At the r²SCAN level, Zn4Ta2O9 (space group P-3c1) (-1.5% biaxial strain in the (0001) plane) shows a lattice parameter a of 5.106 angstrom, a c-axis lattice parameter of 14.35 angstrom, a volumetric mass density of 7.864 g/cc, an average nearest-neighbor distance of 1.944 angstrom, a minimum first-shell coordination distance d_min of O of 1.892 angstrom and a longest O bond length in the first coordination shell of 2.283 angstrom.
According to r²SCAN, SrTiO3 (space group Imma) has a lattice parameter a of 5.532 angstrom, a lattice constant b of 7.819 angstrom, a c-axis lattice parameter of 5.538 angstrom, a volumetric mass density of 5.087 g/cc and an average nearest-neighbor distance of 2.098 angstrom. In experiments on SrTiO3 (perovskite, Pm-3m), the density is 5.12 g/cm³ (from unit-cell volume).
At the r²SCAN level, InAl3P2As2 (space group Pmm2) shows a lattice parameter a of 4.005 angstrom, a lattice constant b of 4.018 angstrom, a c-axis lattice parameter of 11.37 angstrom, a volumetric mass density of 3.699 g/cc, an average nearest-neighbor distance of 2.427 angstrom and a minimum first-shell coordination distance d_min of Al of 2.387 angstrom.
At the r²SCAN level, Pt2Si (space group P-62m) (+1.2% uniaxial strain along [0001]) shows a lattice parameter a of 6.451 angstrom, a c-axis lattice parameter of 3.658 angstrom, a volumetric mass density of 15.80 g/cc, an average nearest-neighbor distance of 2.407 angstrom, a minimum first-shell coordination distance d_min of Pt of 2.361 angstrom and a longest Pt bond length in the first coordination shell of 2.870 angstrom. Experimentally, unstrained Pt2Si (Fe2P type, P-62m) has a = 6.44, c = 3.573 Å. Experimentally, unstrained Pt2Si (β, Fe2P type, P-62m) has a density of 16.271 g/cm³ (X-ray density).
According to GGA-PBE, orthorhombic Pt₃Cd₃Sn₂ (space group #25) ((001) in-plane biaxial strain of +1%) has a lattice parameter a of 3.463 angstrom, a lattice constant b of 8.300 angstrom, a c-axis lattice parameter of 5.959 angstrom, a volumetric mass density of 11.24 g/cc, an average nearest-neighbor distance of 2.738 angstrom and a minimum first-shell coordination distance d_min of Pt of 2.648 angstrom.
At the GGA-PBE level, tetragonal MnFeNi₂ (space group #123) shows a lattice parameter a of 2.627 angstrom, a c-axis lattice parameter of 6.866 angstrom, a volumetric mass density of 7.995 g/cc and an average nearest-neighbor distance of 2.519 angstrom.
At the GGA-PBE level, trigonal ordered In₀.₆₂₅Al₀.₃₇₅N (space group #156) ((0001) in-plane biaxial strain of -0.8%) shows a lattice parameter a of 3.368 angstrom, a c-axis lattice parameter of 22.41 angstrom, a volumetric mass density of 5.786 g/cc, an average nearest-neighbor distance of 2.010 angstrom, a minimum first-shell coordination distance d_min of N of 1.877 angstrom and a longest N bond length in the first coordination shell of 2.202 angstrom.
At the rev-vdW-DF2 level, monoclinic PbSn₃O₄ (space group #8) (1 GPa) shows a lattice parameter a of 5.051 angstrom, a lattice constant b of 4.705 angstrom, a c-axis lattice parameter of 11.83 angstrom, a volumetric mass density of 7.410 g/cc, an average nearest-neighbor distance of 2.167 angstrom and a minimum first-shell coordination distance d_min of Sn of 2.119 angstrom.
According to GGA-PBE, orthorhombic Nb₅MoN₆ (space group #38) (-2% [010] uniaxial strain) has a lattice parameter a of 5.587 angstrom, a lattice constant b of 2.909 angstrom, a c-axis lattice parameter of 15.51 angstrom, a volumetric mass density of 8.495 g/cc, an average nearest-neighbor distance of 2.189 angstrom and a minimum first-shell coordination distance d_min of Nb of 2.190 angstrom.
According to GGA-PBEsol, LaLuO3 (space group Pnma) (+1% uniaxial strain along [001]) has a lattice parameter a of 5.960 angstrom, a lattice constant b of 8.300 angstrom, a c-axis lattice parameter of 5.841 angstrom, a volumetric mass density of 8.319 g/cc, an average nearest-neighbor distance of 2.233 angstrom and a minimum first-shell coordination distance d_min of Lu of 2.195 angstrom.
According to GGA-PBE, tetragonal LaIrGe₃ (space group #107) (4 GPa) has a lattice parameter a of 4.421 angstrom, a c-axis lattice parameter of 10.05 angstrom, a volumetric mass density of 9.282 g/cc, an average nearest-neighbor distance of 2.587 angstrom, a minimum first-shell coordination distance d_min of Ir of 2.399 angstrom and a longest Ir bond length in the first coordination shell of 2.454 angstrom. Experiment gives LaIrGe3 (I4mm) at ambient pressure a = 4.434 Å (single crystal, 300 K, single-crystal X-ray diffraction).
According to GGA-PBEsol, orthorhombic Na₅LiS₆ (space group #38) ((010) in-plane biaxial strain of +2.4%) has a lattice parameter a of 5.321 angstrom, a lattice constant b of 12.75 angstrom, a c-axis lattice parameter of 7.684 angstrom, a volumetric mass density of 2.001 g/cc, an average nearest-neighbor distance of 2.497 angstrom and a minimum first-shell coordination distance d_min of S of 2.128 angstrom.
According to GGA-PBEsol, orthorhombic ordered Si₃.₅Ge₁.₅C₂ (space group #44) ((001) in-plane biaxial strain of -3.6%) has a lattice parameter a of 3.072 angstrom, a lattice constant b of 24.19 angstrom, a c-axis lattice parameter of 4.998 angstrom, a volumetric mass density of 4.136 g/cc, an average nearest-neighbor distance of 1.981 angstrom and a minimum first-shell coordination distance d_min of C of 1.875 angstrom.
According to GGA-PBEsol, MgGeO3 (space group C2/m) has a lattice parameter a of 11.04 angstrom, a lattice constant b of 2.949 angstrom, a c-axis lattice parameter of 6.456 angstrom, a volumetric mass density of 4.747 g/cc, an average nearest-neighbor distance of 1.869 angstrom and a β angle of the conventional unit cell of 105.3 degrees. Measurements on MgGeO3 (ilmenite, R-3) find a density of 4.97 g/cm³.
At the r²SCAN level, monoclinic In₃NP₂ (space group #6) shows a lattice parameter a of 6.854 angstrom, a lattice constant b of 3.959 angstrom, a c-axis lattice parameter of 9.676 angstrom, a volumetric mass density of 5.318 g/cc, an average nearest-neighbor distance of 2.328 angstrom and a β angle of the conventional unit cell of 90.79 degrees.
According to GGA-PBE, Heusler TiFe2Sn (space group Fm-3m) has a lattice parameter a of 6.035 angstrom, a volumetric mass density of 8.409 g/cc, an average nearest-neighbor distance of 2.613 angstrom, a minimum first-shell coordination distance d_min of Fe of 2.613 angstrom and a longest Fe bond length in the first coordination shell of 2.613 angstrom. Experiment gives TiFe2Sn (Fm-3m) a = 6.074 Å (diffraction).
At the GGA-PBEsol level, monoclinic Co₂AgCu (space group #10) ((001) in-plane biaxial strain of +0.75%) shows a lattice parameter a of 4.420 angstrom, a lattice constant b of 2.610 angstrom, a c-axis lattice parameter of 4.538 angstrom, a volumetric mass density of 9.660 g/cc, an average nearest-neighbor distance of 2.567 angstrom and a minimum first-shell coordination distance d_min of Cu of 2.567 angstrom.
According to GGA-PBE, Mo2CuAl5 (space group P4/mmm) has a lattice parameter a of 3.779 angstrom, a c-axis lattice parameter of 8.284 angstrom, a volumetric mass density of 5.478 g/cc and an average nearest-neighbor distance of 2.672 angstrom.
At the GGA-PBEsol level, monoclinic CuCrO₂ (cuprous chromite) (space group #12) ((001) in-plane biaxial strain of -0.5%) shows a lattice parameter a of 4.906 angstrom, a lattice constant b of 2.944 angstrom, a c-axis lattice parameter of 5.976 angstrom, a volumetric mass density of 5.876 g/cc, an average nearest-neighbor distance of 1.873 angstrom and a minimum first-shell coordination distance d_min of Cu of 1.841 angstrom.
According to GGA-PBEsol, cubic TiGe (space group #216) (4 GPa) has a lattice parameter a of 5.657 angstrom, a volumetric mass density of 4.421 g/cc, an average nearest-neighbor distance of 2.450 angstrom and a mean distance d_avg of the 4 nearest atoms from the Ti site of 2.450 angstrom. In experiments on TiGe (orthorhombic, Pmm2) at ambient pressure, the density is 5.86 g/cm³.
At the GGA-PBEsol level, CeMg (space group Pm-3m) shows a lattice parameter a of 3.757 angstrom, a volumetric mass density of 5.147 g/cc, an average nearest-neighbor distance of 3.254 angstrom, a minimum first-shell coordination distance d_min of Mg of 3.254 angstrom and a longest Mg bond length in the first coordination shell of 3.254 angstrom. Experimentally, CeMg (Pm-3m) has a = 3.9 Å (CsCl type).
According to GGA-PBE, orthorhombic AlWMo (space group #44) (4 GPa) has a lattice parameter a of 2.685 angstrom, a lattice constant b of 4.253 angstrom, a c-axis lattice parameter of 8.119 angstrom, a volumetric mass density of 10.99 g/cc, an average nearest-neighbor distance of 2.664 angstrom and a minimum first-shell coordination distance d_min of Mo of 2.653 angstrom.
According to r²SCAN, hexagonal ThRh₂ (space group #194) (6 GPa) has a lattice parameter a of 4.655 angstrom, a c-axis lattice parameter of 5.840 angstrom, a volumetric mass density of 13.27 g/cc, an average nearest-neighbor distance of 2.765 angstrom, a minimum first-shell coordination distance d_min of Rh of 2.688 angstrom and a longest Rh bond length in the first coordination shell of 3.059 angstrom. In experiments on ThRh2 (P63/mmc) at ambient pressure, a = 4.629, c = 5.849 Å (diffraction).
At the GGA-PBE level, LiFePO4 (space group R-3) (+4.5% biaxial strain in the (0001) plane) (remark: not the ground state) shows a lattice parameter a of 5.142 angstrom, a c-axis lattice parameter of 22.97 angstrom, a volumetric mass density of 2.989 g/cc, an average nearest-neighbor distance of 1.677 angstrom, a minimum first-shell coordination distance d_min of Li of 1.813 angstrom and a longest Li bond length in the first coordination shell of 1.813 angstrom. Experimentally, unstrained LiFePO4 (triphylite, Pnma) has a density of 3.6 g/cm³.